* thorium nitride iodide [P4/nmm]: DFT-HSE06 theoretical lowest direct bandgap 3.76 eV
* ZnCu2Cl4 [Pmn21]: DFT-HSE06 theoretical lowest direct bandgap 3.20 eV
* Sn2Hf2Se5S [Pmn21]: HSE06+D3 theoretical lowest direct bandgap 1.11 eV, crystal density 6.87 g/cm^3, formation energy ΔE_cp relative to the most competing phases 7 meV atom⁻¹
* cubic caesium lead fluoride [Pm-3m]: DFT-PBE theoretical lowest direct bandgap 2.96 eV
* FeLiRb2As2 [P-4m2]: r2SCAN+rVV10 theoretical lowest direct bandgap 0.77 eV
* LiPbLuO4 [Imma]: DFT-HSE06 theoretical lowest direct bandgap 2.61 eV
* SrLiSb [Pnma]: DFT-HSE06 theoretical lowest direct bandgap 1.20 eV
* H6OSiF2 [P1]: r2SCAN+D3 theoretical lowest direct bandgap 6.29 eV
* Li2BaBeAs2 [C2/m]: DFT-HSE06 theoretical lowest direct bandgap 1.82 eV
* alpha-gallium germanium telluride: DFT-HSE06 theoretical lowest direct bandgap 0.54 eV
* PtMnF6 [R-3]: DFT-HSE06 theoretical lowest direct bandgap 3.05 eV
* barium orthothiosilicate [P21/m]: DFT-HSE06 theoretical lowest direct bandgap 4.16 eV
* K3Fe2S4 [P21/m]: DFT-r2SCAN theoretical lowest direct bandgap 1.48 eV
* ULaBa2O6 [Fm-3m]: r2SCAN+U theoretical lowest direct bandgap 2.82 eV
* Rb2C3O7 [P21]: DFT-r2SCAN theoretical lowest direct bandgap 3.21 eV
* Ge2SeS [P63mc]: DFT-HSE06 theoretical lowest direct bandgap 0.87 eV [experimental value: Ge2SeS (alloy, Pnma): smallest direct gap = 1.38 eV (polarised absorption and photoreflectance)]
* chromic anhydride [R3]: DFT-HSE06 theoretical lowest direct bandgap 2.17 eV [experimental value: CrO3 (Ama2): band gap = 2.0 eV]
* RbNi3AlO8 [R-3m]: r2SCAN+rVV10 theoretical lowest direct bandgap 1.82 eV
* BeCaSbH [P3m1]: DFT-HSE06 theoretical lowest direct bandgap 2.51 eV, crystal density 4.14 g/cm^3, formation energy ΔE_cp relative to the most competing phases -100 meV atom⁻¹
* IrTeCl [P-3]: DFT-HSE06 theoretical lowest direct bandgap 1.70 eV
* HfAg3KS4 [P-43m]: DFT-HSE06 theoretical lowest direct bandgap 3.13 eV
* Pt4SeS3 [P-4m2]: DFT-HSE06 theoretical lowest direct bandgap 1.58 eV
* silver zinc iodide [I-4]: DFT-HSE06 theoretical lowest direct bandgap 3.16 eV
* AlLiSeCl2 [Cc]: r2SCAN+rVV10 theoretical lowest direct bandgap 4.48 eV
* NpSrF5 [Cc]: DFT-r2SCAN theoretical lowest direct bandgap 2.02 eV
* BeKH3 [I4/mmm]: DFT-r2SCAN theoretical lowest direct bandgap 4.83 eV
* BeB2C2 [Pmmn]: DFT-HSE06 theoretical lowest direct bandgap 1.65 eV
* magnesium hafnate [R3c]: DFT-HSE06 theoretical lowest direct bandgap 6.94 eV
* Cs3CrCl6 [P21/c]: DFT-PBE theoretical lowest direct bandgap 1.95 eV
* ZrRhBi [F-43m]: DFT-HSE06 theoretical lowest direct bandgap 1.73 eV
* nitratine (nitrate of soda) [R-3c]: DFT-HSE06 theoretical lowest direct bandgap 5.46 eV
* AlMgLiF6 [R3]: DFT-HSE06 theoretical lowest direct bandgap 10.28 eV